Simulation summary

* Zn<sub>3</sub>MgSSe<sub>3</sub> (Pm, no. 6), under biaxial strain of -2% in the (001) plane: PBE0@PBE calculated smallest direct gap 3.369 eV
* Mg<sub>3</sub>GeO<sub>4</sub> (Cm, no. 8): DFT (LDA) calculated smallest direct gap 2.430 eV
* Ga6AlInP8 (Pm), -0.8% uniaxial strain along [010]: HSE06@PBE calculated smallest direct gap 2.111 eV
* zinc-blende ZnSe (F-43m, no. 216): GW (G0W0 from LDA) calculated smallest direct gap 2.109 eV; vs experimental value: band gap 2.71 eV (zincblende, 300 K)
* ZrHfSe<sub>4</sub>, two-dimensional crystal, ε<sub>xx</sub> = +3%, other strain components zero, x ∥ shortest lattice vector: hybrid DFT (HSE06) calculated smallest direct gap 1.188 eV
* AlGa<sub>3</sub>N<sub>4</sub> (P3m1, no. 156): HSE06@PBE calculated smallest direct gap 3.623 eV; vs experimental value: AlGa3N4 (alloy, P63mc): band gap 3.95 eV (film, 106 nm, 300 K, spectroscopic ellipsometry)
* Ba<sub>2</sub>SeS (P4/mmm, no. 123), under biaxial strain of +1.2% in the (001) plane: GW (G0W0 from LDA) calculated smallest direct gap 3.144 eV
* NaLaZr2O6 (Imm2): DFT (PBE) calculated smallest direct gap 3.829 eV
* MoWS<sub>2</sub>Se<sub>2</sub> (P-6m2, no. 187), under biaxial strain of -4.5% in the (0001) plane: DFT (LDA) calculated smallest direct gap 1.247 eV; vs experimental value: MoWS2Se2 (alloy, P63/mmc): optical gap 1.74 eV (nanostructure, UV-Vis absorbance)
* Hf<sub>4</sub>S<sub>7</sub>Se (Pm, no. 6): DFT (PBE) calculated smallest direct gap 0.837 eV
* Mo2SSe3 (P3m1), +1% biaxial strain in the (0001) plane: r²SCAN+D3(BJ) calculated smallest direct gap 1.110 eV
* SnSiO<sub>4</sub> (Cmmm, no. 65), under biaxial strain of +0.5% in the (010) plane: HSE06@PBE calculated smallest direct gap 3.900 eV
* Si<sub>2</sub>GeO<sub>6</sub> (C2, no. 5): optB88-vdW calculated smallest direct gap 4.829 eV
* TaAlBa<sub>2</sub>O<sub>6</sub> (Fm-3m, no. 225): PBE0@PBE calculated smallest direct gap 6.191 eV
* CaBrCl (P2/m): DFT (PBE) calculated smallest direct gap 4.804 eV
* InGa2AlSe4 (P3m1), +1% biaxial strain in the (0001) plane: HSE06@PBE calculated smallest direct gap 1.335 eV